{"formula": "trigonal Cr₅Te₈", "sg": "P3̄m1", "case": "under biaxial strain of -2% in the (0001) plane", "xc": "GGA-PBE", "volume [Å³/atom]": 25.2}
{"formula": "PdNi", "sg": "P-6m2", "case": "+1.5% biaxial strain in the (10-10) plane, other dimensions held", "xc": "GGA-PBE", "computed band gap [eV]": 0.00}
{"formula": "beta-quartz GeO₂", "sg": "P6₂22", "xc": "GGA-PBEsol", "density [g/cm³]": 3.520, "mean distance to the nearest neighbour [Å]": 1.738, "lattice constant a [Å]": 5.383, "lattice constant c [Å]": 5.902, "mean distance from the Ge site to its 4 nearest neighbours [Å]": 1.738, "lab value": "GeO2 (tetragonal, P42/mnm): density 6.239 g/cm³ (298 K)"}
{"formula": "hexagonal WC", "sg": "P-6m2", "case": "on the lattice of WN", "xc": "MACE-MPA-0 (machine-learned potential)", "elastic constant C44 [GPa]": 266.1, "Poisson's ratio (Hill average)": 0.292, "longitudinal speed of sound in a polycrystal [km/s]": 7.679, "transverse speed of sound in a polycrystal [km/s]": 4.161, "elastic Debye temperature [K]": 645.1, "lab value": "unstrained WC (P-6m2): C44 328 GPa (single crystal), Poisson's ratio 0.194, longitudinal speed of sound 6900 m/s, or 6.9 km/s, transverse speed of sound 3980 m/s, Debye temperature 621 K (calorimetric, per gram-atom of alloy, low-temperature heat capacity)"}
{"formula": "hexagonal ReSnTe₄", "sg": "P6̄m2", "case": "external pressure of 3 GPa", "xc": "rVV10", "lattice constant a [Å]": 3.673, "lattice constant c [Å]": 14.20, "density [g/cm³]": 8.159, "mean distance to the nearest neighbour [Å]": 2.926, "mean distance from the Sn site to its 6 nearest neighbours [Å]": 3.125}
{"formula": "trigonal HgCdSeTe", "sg": "P3m1", "xc": "MACE-MPA-0+D3(BJ) (machine-learned potential)", "shear modulus (Hill average) [GPa]": 11.79, "Young's modulus (Hill average) [GPa]": 32.25, "elastic constant C11 [GPa]": 59.57, "elastic constant C12 [GPa]": 38.16, "elastic constant C13 [GPa]": 26.60, "elastic constant C33 [GPa]": 64.11}
{"formula": "soda niter (NaNO₃)", "xc": "CHGNet 0.3.0+D3(BJ) (machine-learned potential)", "volume [Å³/atom]": 12.4, "lab value": "volume 12.50 Å³/atom (diffraction)"}
{"formula": "L10-ordered PdFe", "case": "external pressure of 10 GPa", "xc": "GGA-PBEsol", "magnetic moment [μB/atom]": 1.61, "lab value": "PdFe (disordered fcc, Fm-3m) at ambient pressure: saturation moment per atom 1.5 μB (298 K, atomically disordered)"}
{"formula": "hexagonal BiAgO₂", "sg": "P6₃/mmc", "xc": "GGA-PBEsol", "density [g/cm³]": 7.982, "mean distance to the nearest neighbour [Å]": 2.121, "lattice constant a [Å]": 3.646, "lattice constant c [Å]": 12.61, "shortest distance from Bi to another atom [Å]": 2.384}
{"formula": "Si2N2O", "sg": "Cmc21", "case": "+3% biaxial strain in the (010) plane", "xc": "HSE", "computed smallest direct gap [eV]": 5.873}
{"formula": "cubic Li3Bi", "sg": "Fm-3m", "case": "-1.5% uniaxial strain along [111]", "xc": "r²SCAN", "lowest optical phonon at the zone centre (negative if imaginary) [cm⁻¹]": 156.3}
{"formula": "Sn2GeSi", "sg": "P3m1", "case": "-0.75% biaxial strain in the (0001) plane", "xc": "GGA-PBE", "lowest optical phonon at the zone centre (negative if imaginary) [cm⁻¹]": 39.14}
{"formula": "pyrochlore La2Ti2O7", "sg": "Fd-3m", "xc": "r²SCAN", "electron effective mass [m_e]": 0.94}
{"formula": "monoclinic MoWGeSi₃", "sg": "Cm", "xc": "r²SCAN", "formation energy [eV/atom]": -0.27}
{"formula": "VWO5", "sg": "Pmn21", "case": "spins alternating (001) planes", "xc": "PBE+U", "magnetic moment [μB/atom]": 0.00}
{"formula": "orthorhombic Zr₂PbSrO₆", "sg": "Pmm2", "xc": "GGA-PBE", "electron effective mass [m_e]": 1.21}
{"formula": "monoclinic Ge₂Bi₂SeSTe₃", "sg": "Cm", "case": "external pressure of 2 GPa", "xc": "GGA-PBE", "remark": "doubtful: the k-points may have missed a band edge, or a crossing of bands", "computed band gap [eV]": 0.16}
{"formula": "Sr2TiRuS6", "sg": "I4/m", "xc": "LAK", "remark": "doubtful: the gap is so narrow that the bands may be crossed or inverted", "computed band gap [eV]": 0.06}
{"formula": "CsSb2Se4", "sg": "P-1", "case": "+3% biaxial strain in the (001) plane", "xc": "GGA-PBEsol", "lattice constant a [Å]": 6.652, "lattice constant b [Å]": 7.303, "lattice constant c [Å]": 9.433, "density [g/cm³]": 5.312, "mean distance to the nearest neighbour [Å]": 2.720, "shortest distance from Cs to its first shell of neighbours [Å]": 3.591}
{"formula": "orthorhombic Ga₂OTeI₂", "sg": "Pmm2", "xc": "rev-vdW-DF2", "density of states within about 0.2 eV of the Fermi level [states/eV per atom]": 0.149}
{"formula": "SiC", "sg": "P63/mmc", "xc": "GGA-PBE", "remark": "doubtful: it includes the strain energy of another functional's geometry", "energy relative to the P3m1 structure [meV/atom]": 787.2}
{"formula": "orthorhombic AlGaNi₈Y₂", "sg": "Cmmm", "xc": "GGA-PBE", "remark": "doubtful: it includes the strain energy of another functional's geometry", "formation energy [eV/atom]": -0.49}
{"formula": "Pb2NbZrO6", "sg": "P4/mmm", "case": "on the lattice of Pb2NbTiO6", "xc": "GGA-PBE", "remark": "without LO-TO splitting", "highest zone-center phonon [cm-1]": 749}
{"formula": "NaYC2O6", "sg": "C2", "case": "+1.6% uniaxial strain along [100], other dimensions held", "xc": "HSE06@PBE", "computed smallest direct gap [eV]": 6.763}